Computed values

Experimentally, unstrained MnSrO3 (cubic perovskite, Pm-3m) has an ordered moment of 2.6 μB (for Mn). At the GGA-PBE level, 4H-MnSrO₃ (ε_biax = -3% in the (0001) plane) (remark: not the ground state) shows a largest local magnetic moment (spin contribution) of 2.653 μ_B, a strain energy per atom of 19.92 meV/atom and a half-trace of the in-plane stress tensor (compression negative) of -8.996 GPa.

According to LDA, AlB3P4 [Imm2] (remark: doubtful) has a N(E) within ~0.2 eV of E_F of 0.047 states/eV per atom.

At the GGA-PBE level, B₃N₂P [Imm2] (under uniaxial strain of -1.6% in the [100] direction) (remark: doubtful) shows a hole effective mass (harmonic mean over directions) of 0.338 m_e.

When LaB6 (Pm-3m) is measured, the volume is 10.26 Å³/atom (diffraction). According to GGA-PBE, LaB₆ [Pm3̄m] has a V/N of 10.2 Å³ per atom.